First-principles data

tetragonal LiAlGe (#129) by DFT-PBEsol => cell volume per atom 17.9 Å³ per atom [measured: LiAlGe (F-43m): volume 17.81 Å³/atom (293 K, diffraction)]
ScGaN2 (P3m1) by r2SCAN+rVV10 => cell volume per atom 11.6 Å³ per atom
In(NO3)2F (C2/m) by r2SCAN+rVV10 => cell volume per atom 14.1 Å³ per atom
TeSe (P3221) by r2SCAN+D4 => cell volume per atom 31.0 Å³ per atom
cubic Li₂ICl (#227) by r2SCAN+rVV10 => cell volume per atom 21.6 Å³ per atom
Cs4NaGaO4 (I222) by DFT-r2SCAN => cell volume per atom 22.8 Å³ per atom
orthorhombic ReO₂F (#65) by r2SCAN+rVV10 => cell volume per atom 14.1 Å³ per atom
Sb3Te (P-3m1), no spin by r2SCAN+rVV10 => cell volume per atom 30.2 Å³ per atom